Calculated properties

formula, space group, system, lab value, theory, remark, result
Al3BP4, R3m, -, -, hybrid DFT (HSE06), -, mean atomic volume 18 Å3/atom
Na2GeBr2Cl2, Cmmm, [010] axis strained uniaxially by +1%, -, DFT (PBEsol), -, "minimum optical phonon frequency ω_min at the Γ point (imaginary modes negative) 40.26 cm^-1; orientationally averaged electronic relative permittivity ε_r,∞ 3.656; directionally averaged long-wavelength refractive index 1.912"
K2PdO3, C2/m, -, -, optPBE-vdW, -, mean atomic volume 15 Å3/atom
Na2InScSeS3, Pm, -, -, AM05, -, mean atomic volume 21 Å3/atom
SrIn2O4, Pnma, "under biaxial strain of +1.6% in the (001) plane, other dimensions fixed", "unstrained SrIn2O4 (orthorhombic, Pnma): band gap = 3.67 eV (powder, diffuse reflectance)", hybrid DFT (HSE06), -, computed minimum direct band gap 3.315 eV
BAl3P3As, Pmm2, -, -, GFN1-xTB (tight binding), -, Hill shear modulus 37.51 GPa; Young's modulus (Voigt–Reuss–Hill average) 98.13 GPa; Poisson's ratio from the Hill-averaged bulk and shear moduli 0.308; empirical Vickers hardness estimate 5.664 GPa; isotropic aggregate V_P 6.905 km s⁻¹; polycrystalline shear wave velocity 3.637 km s⁻¹
Cs3F2Br, P-3m1, on the lattice of Cs3F2Cl, -, HSE06+BSE, -, refractive index at 589 nm including excitonic effects 1.737
CsRbHCl, R3m, -, -, WC, -, m_e* 0.50 mₑ
TaVGe, I4/mmm, -, -, DFT (r2SCAN), -, density ρ 11.10 g/cm³; average distance from each atom to its closest neighbor 2.587 Å; lattice constant a 3.609 Å; lattice constant c 13.99 Å; smallest separation between any vanadium atom and another atom 2.552 Å
ordered Cd0.25Hg0.25Zn0.5Te0.25Se0.75, Cm, -, -, PBE0, -, bulk elastic modulus 53 GPa
CaTl2I4, C2/m, [010] axis strained uniaxially by -2.4%, -, DFT (PBEsol), doubtful, lattice constant a 15.18 Å; lattice constant c 9.424 Å; largest I–ligand distance in the first coordination shell 3.411 Å
ordered CuBS1.5Se0.5, C2, -, -, PBEsol+D3(BJ), -, directionally averaged hole effective mass (harmonic mean) 0.488 mₑ
ordered AlP0.5As0.5, R3m, -, -, DFT-LDA, -, minimum optical phonon frequency ω_min at the Γ point (imaginary modes negative) 85.97 cm^-1
Eu4Pt, P2/m, -, -, PET-OMat-S (machine-learned potential), without LO-TO splitting, maximum zone-center phonon frequency (no LO-TO splitting) 114 cm^-1
SnPbGe4S2Te4, Cm, "+3% biaxial strain in the (001) plane, other dimensions held", -, DFT (PBEsol), -, computed minimum direct band gap 0.568 eV
KLuO2, P6_3/mmc, shear strain of +6.75% between the [1-100] and [11-20] directions, -, MACE-MPA-0 (machine-learned potential), -, energy relative to the unstrained structure 15.20 meV per atom; shear stress 4.693 GPa
Li2RuIn, F-43m, -, -, DFT (PBEsol), -, elastic tensor component C44 53.81 GPa; Drude plasma energy ħω_p averaged over directions 4.666 eV; directionally averaged resistivity–mean free path product 11.68 10⁻¹⁶ Ω m²; Poisson's ratio from the Hill-averaged bulk and shear moduli 0.343
monoclinic ZnWO4, -, [010] axis strained uniaxially by +1%, "unstrained ZnWO4 (wolframite, P2/c): highest zone-centre phonon = 906.9 cm⁻¹ (298 K, highest Raman-active mode, Ag; infrared modes not listed, Raman spectroscopy)", MACE-MPA-0+D3(BJ) (machine-learned potential), without LO-TO splitting, maximum zone-center phonon frequency (no LO-TO splitting) 853 cm^-1
CsKSe, R-3m, -, -, r²SCAN+D4, -, "orientationally averaged electronic relative permittivity ε_r,∞ 3.227; directionally averaged long-wavelength refractive index 1.796; birefringence (n_e − n_o) -0.018"
Ta4V4Al3Sn, P2/m, -, -, DFT (r2SCAN), -, mean interatomic distance between tin and its 12 nearest neighbouring atoms 2.819 Å; mean interatomic distance between aluminum and its 12 nearest neighbouring atoms 2.772 Å
Mg2SiO4, P-3m1, -, "Mg2SiO4 (forsterite, orthorhombic, Pnma): static permittivity = 6.2", r²SCAN+D3(BJ)-ATM, -, low-frequency dielectric constant 7
ScAl4As5, I-4, -, -, DFT (PBEsol), -, m_e* 0.58 mₑ
ordered BeCdS1.5Te0.5, R3m, -, -, PET-OMat-S (machine-learned potential), -, minimum optical phonon frequency ω_min at the Γ point (imaginary modes negative) 35.36 cm^-1
CsCoS2, Immm, -1.2% uniaxial strain along [001], -, DFT (r2SCAN), -, largest Cs–ligand distance in the first coordination shell 4.363 Å; mean lateral strain ε_lat 0.237 %
ordered AlP0.8Sb0.2, R3m, -, -, hybrid DFT (HSE06), -, computed band gap E_g 0.6 eV
Cu3TaS2Te2, Cmm2, [010] axis strained uniaxially by -1.5%, -, DFT (PBEsol), -, energy relative to the unstrained structure 1.034 meV per atom; uniaxial stress σ (positive in tension) -0.979 GPa
LaNiAl, P-62m, -, -, WC, doubtful: it includes the strain energy of another functional's geometry, ΔH_f -0.5 eV/atom
CoAlSi, F-43m, -, -, DFT (r2SCAN), -, ρ(300 K) 18 μΩ·cm
Ti2IrNi3, R-3m, -, -, DFT (r2SCAN), -, ΔH_f -0.5 eV/atom
Mg3Ir2RhAl3, P-62m, -, -, PBEsol+DMFT, -, largest persistent d-electron local moment in the paramagnet 0.023 μ_B; highest instantaneous on-site magnetic moment of the d electrons 1.062 μ_B; ratio of the quasiparticle effective mass to the band mass 1.010
Mg2LuAg, F-43m, on the lattice of Mg2LaAg, -, DFT (PBEsol), -, D(E) averaged from about 0.2 eV below to about 0.2 eV above E_F 0.689 states/eV per atom; ⟨v_F⟩ 5.272 10⁵ m/s
Sn2TaNbO7, Cm, -, -, DFT (r2SCAN), -, mean atomic volume 14 Å3/atom